crystal & space group & case & experimental value & functional & remark & result \\
\hline
Ti3Ru2Fe & P4/mmm & - & - & PBEsol & - & elastic stiffness coefficient c44 80.25 GPa; Poisson's ratio ν_H in the Hill approximation 0.296 \\
tetragonal ZrCo2As2(100) surface & P4/nmm & film thickness 4.0 Å & - & PBEsol & - & net spin moment 0.0 μB/atom \\
trigonal CoNiCu4 & P3m1 & - & - & PBEsol & - & elastic stiffness coefficient c13 111.1 GPa; elastic stiffness coefficient c33 329.2 GPa; elastic stiffness coefficient c44 61.84 GPa; maximum atom-resolved spin moment 1.622 μB; Poisson's ratio ν_H in the Hill approximation 0.326; longitudinal sound speed in the polycrystalline material 5.537 km/s \\
Mg5AgZn2 & Fmmm & neutral O interstitial, 32-atom cell & - & LDA & - & D(E) averaged from about 0.4 eV below to about 0.4 eV above E_F 0.311 states/eV per atom \\
SiSn & C2 & (100) surface, 13.2 Å film, hydrogen-capped & - & HSE06 & - & IP 5.0 eV \\
hexagonal Mn3CdGe2 & P6/mmm & - & - & PBEsol & - & calculated band gap E_g 0.0 eV \\
tetragonal Cd2Hg2ZnS5 & I-4m2 & - & - & HSEsol & - & calculated band gap E_g 1.4 eV \\
monoclinic La3In2Ga2(010) surface & C2/m & film thickness 4.1 Å & - & BEEF-vdW & doubtful: it includes the strain energy of another functional's geometry & surface formation energy 0.9 J/m2 \\
triclinic Au3GeSb(100) surface & P-1 & film thickness 8.5 Å & - & HSEsol & doubtful: it includes the strain energy of another functional's geometry & surface formation energy 0.6 J/m2 \\
PtAuAg2 & C2/m & - & - & PET-MAD-S 1.6 (machine-learned potential) & - & bulk modulus B 129 GPa \\
trigonal IrRhNiAl3 & P3m1 & neutral V_Ni defect, vs. pure elements, 36 atoms/cell & - & PET-OMat-S (machine-learned potential) & - & formation energy 0.8 eV \\
trigonal NiCu2(0001) surface & P-3m1 & film thickness 12.2 Å & - & MACE-MPA-0 (machine-learned potential) & - & surface formation energy 1.2 J/m2 \\
Ti3Mn8Ga & P3m1 & Sc substituting for Ti (next to 1 Ga, 12 Mn and 3 Ti), 1 in 9 & - & PBEsol & - & D(E) averaged from about 0.4 eV below to about 0.4 eV above E_F 1.127 states/eV per atom \\
YZrSe3 & P21/m & (010) surface, 3.8 Å film & - & v2-sregTM & - & conduction band minimum below the vacuum level 4.2 eV \\
tetragonal InSnBi(100) surface & I4mm & film thickness 7.2 Å & - & r²SCAN+SOC & - & work function φ 3.9 eV \\
VWRh6 & P-6m2 & Ti substituting for V, 1 in 6 & - & r2SCAN & - & D(E) averaged from about 0.4 eV below to about 0.4 eV above E_F 0.665 states/eV per atom \\
tetragonal ZrPd5In4(110) surface & P4/mmm & film thickness 7.1 Å & - & r2SCAN & - & average nearest-neighbor distance ⟨d_NN⟩ 2.770 Å; distance between the top and bottom atomic planes of the slab 5.107 Å; separation of the closest pair of atoms 2.692 Å \\
tetragonal Pt2CuAl & I4/mmm & neutral Pt_Cu defect, 32-site supercell & - & M06-SX & - & D(E) averaged from about 0.4 eV below to about 0.4 eV above E_F 0.167 states/eV per atom \\
Pt5Al & Cmmm & (010) surface, 11.7 Å film & - & r2SCAN & - & average nearest-neighbor distance ⟨d_NN⟩ 2.671 Å; distance between the top and bottom atomic planes of the slab 9.556 Å; separation of the closest pair of atoms 2.625 Å \\
infinite-layer SrCuO2 & P4/mmm & As_O defect, on 1 of 16 sublattice sites & - & r2SCAN & doubtful: the cells may differ in a second way, such as a distortion that only some of them made, so their differences needn't come from the stated change & average bond length at the dopant site (2 nearest neighbors) 2.032 Å \\
tetragonal Nb4N5 & I4/m & C_N defect (5-fold site), on 1 of 20 sublattice sites & - & r²SCAN+D3(BJ) & - & D(E) averaged from about 0.4 eV below to about 0.4 eV above E_F 0.213 states/eV per atom \\
Ba4Ta2O9 & P63/m & Br substituting for O (4-fold site), 1 in 18 & - & r2SCAN & - & net magnetic moment of the simulation cell (spin only) 1 μB \\
zinc blende manganese(II) telluride & - & - & MnTe (P63/mmc): volume = 25.70 Å³/atom (300 K, diffraction) & HSE06 & - & mean atomic volume 33 Å³ per atom \\
rhombohedral LaRh2CoGa4(11-20) surface & R-3m & film thickness 6.2 Å & - & PBEsol & - & D(E) averaged from about 0.2 eV below to about 0.2 eV above E_F 0.691 states/eV per atom \\